| Compound | Space group | System | Functional | Calculated band gap [eV] | lab value |
|---|---|---|---|---|---|
| ordered Sc₀.₅Ga₀.₂₅Al₀.₂₅N | P2/m, #10 | -1% [100] uniaxial strain | hybrid DFT (HSE06) | 2.23 | - |
| BaIn₂O₄ | P6₃22, #182 | - | hybrid DFT (HSE06) | 2.82 | BaIn2O4 (monoclinic, P21/c): band gap 2.8 eV (powder, diffuse reflectance) |